PET-OMat-S (machine-learned potential) gives Si4GeSn3 [P2] an elastic-constant Debye temperature TD of 315.7 K.

PBE+D3(BJ) predicts that 3R-MoS2 [R3m] (+2.4% uniaxial strain along [11-20]) has an atomic volume of 17.4 Å³/atom. When unstrained MoS2 (R3m) is measured, the volume is 17.73 Å³/atom (diffraction).

r²SCAN+rVV10 gives WV3Se7Te [P3m1] (on the lattice of WMo3Se7Te) a magnetic moment per atom of 0.25 Bohr magnetons per atom.

GGA-PBEsol predicts that aluminum niobate [P-4m2, no. 115] (remark: doubtful) has a mh* (harmonic average over directions) of 1.036 m₀.